First-principles data

When Cs2CdGeCl6 (space group No. 225) is calculated with DFT-PBEsol (remark: without LO-TO splitting), the highest phonon wavenumber at q = 0 (without LO–TO splitting) is 267 cm^-1.
When sodium hydrogen selenide (NaHSe) (space group No. 38) is calculated with rev-vdW-DF2, the volume per atom is 20.8 Å^3/atom.
We ran hybrid DFT (HSE06) on VMoTaO6 (space group No. 102) (remark: not the ground state; doubtful) and found that its calculated band gap is 0.98 eV.
When InGa4P2As3 (space group No. 160) (at p = 4 GPa) is calculated with PBEsol+D3(BJ), the calculated band gap is 0.76 eV.
We ran DFT (r2SCAN) on Mg2Zn4Se4STe (space group P1) and found that its cell parameter a is 6.670 Å, its length of lattice vector b is 7.089 Å, its cell length c is 7.104 Å, its calculated density is 4.478 g/cm³, its mean distance to the closest neighbouring atom is 2.445 Å and its average distance between Mg and its 4 nearest neighbours is 2.573 Å.
We ran MACE-MPA-0 (machine-learned potential) on CaNb2Ir2 (space group No. 139) and found that its compression modulus is 129 GPa.
We ran HSE03 on MgCd3S3Se (space group No. 156) (at p = 2 GPa) and found that its calculated smallest valence-to-conduction band gap at the same k-point is 1.883 eV.
We ran vdW-DF-cx on CdHgZn2S4 (space group No. 111) ([110], [001] shear strain component = +5.4%) and found that its strain energy per atom is 5.881 meV per atom and its shear stress component is 1.528 GPa.
When Ca3CdO4 (space group No. 47) is calculated with MACE-MPA-0 (machine-learned potential), the min. optical phonon freq. at Γ (imag. as negative) is 103.7 cm^-1.
When CdHgZn2Se4 (space group No. 160) is calculated with DFT-PBEsol (remark: doubtful: the gap is so narrow that the bands may be crossed or inverted), the calculated smallest valence-to-conduction band gap at the same k-point is 0.034 eV.
We ran hybrid DFT (HSE06) on Na2ThAs2 (space group No. 164) and found that its calculated smallest valence-to-conduction band gap at the same k-point is 2.090 eV.
Measurements on CaTiF6 (R-3m) find a volume of 16.99 Å³/atom (diffraction). When calcium hexafluorotitanate (CaTiF6) (space group No. 12) is calculated with hybrid DFT (HSE06), the volume per atom is 17.6 Å^3/atom.